r²SCAN gives TiFe6Ge6 (P6/mmm, No. 191) an atomic volume of 13.6 Å³/atom. When it is measured, the volume is 13.37 Å³/atom (diffraction).
r²SCAN predicts that DyPtAl (Pnma, No. 62) has a D_calc of 10.94 g/cm^3, an energy relative to the most stable decomposition products of -71 meV per atom and a density of states at the Fermi level of 0.44 per eV per atom.
r²SCAN predicts that L12 MnPt3 has an atomic volume of 14.9 Å³/atom. Experimentally, it has a volume of 14.80 Å³/atom (diffraction).
r²SCAN predicts that Ta5B6 (Cmmm, No. 65) has an atomic volume of 10.6 Å³/atom. Measurements on it find a volume of 10.61 Å³/atom (diffraction).
HSE06 gives Zn2TeS (I-42d, No. 122) a theoretical electronic band gap of 2.50 eV. As measured, ZnS0.5Te0.5 (alloy) has a band gap of 2.36 eV.
r2SCAN+U predicts that Rb2CrSe3 (Cmcm) has a maximum on-site magnetic moment of 2.60 Bohr magnetons, a saturation magnetization of 0.12 T, a magnitude of the spin polarization at the Fermi level of 99 % and an energy gain of the FM state over the most stable alternative spin configuration of 19 meV per magnetic atom.
PBEsol+DMFT at 600 K with a fixed double counting, paramagnetic gives TaRu3 (Pm-3m, No. 221) a band gap of the paramagnetic state from DMFT of 0.0 eV, a correlation-induced mass enhancement calculated with DMFT of 1.17, a γ_DMFT per f.u. of 11.4 mJ/(mol K²), a DMFT instantaneous local magnetic moment of 1.544 Bohr magnetons and a DMFT persistent local moment of 0.16 Bohr magnetons.
PBEsol+DMFT at 600 K with J = 0.1 eV and a fixed double counting, paramagnetic gives Ti4Zn3Al (Pmmm, No. 47) (j: 0.1, double counting: fixed, bands: pbesol, kelvin: 600) a band gap of the paramagnetic state from DMFT of 0.0 eV, a correlation-induced mass enhancement calculated with DMFT of 1.23, a γ_DMFT per f.u. of 23.1 mJ/(mol K²), a largest long-lived local moment along one axis in paramagnetic DMFT of 0.21 Bohr magnetons and a largest equal-time local moment along one axis in DMFT of 1.55 Bohr magnetons.
diffusion Monte Carlo on cohesion (with LDA's fixed nodes, against r2SCAN) gives β-potassium silanide (Pnma, No. 62) a cohesive energy correction ΔE_coh from diffusion quantum Monte Carlo of 0.04 eV per atom.
AFQMC on the volume (with the RPA's size correction) gives AgBiBr4 (P2/m) a V0 (AFQMC) of 30.55 Å³/atom and a volume correction ΔV/V from AFQMC of -1.6 %.
r²SCAN gives the (1-11) face of MnFe4Ga (P-1, No. 2) an E_surf of 2.15 J m⁻².
r²SCAN gives the (201) face of ZrCoSi (Pnma, No. 62) a work function Φ of 3.89 eV.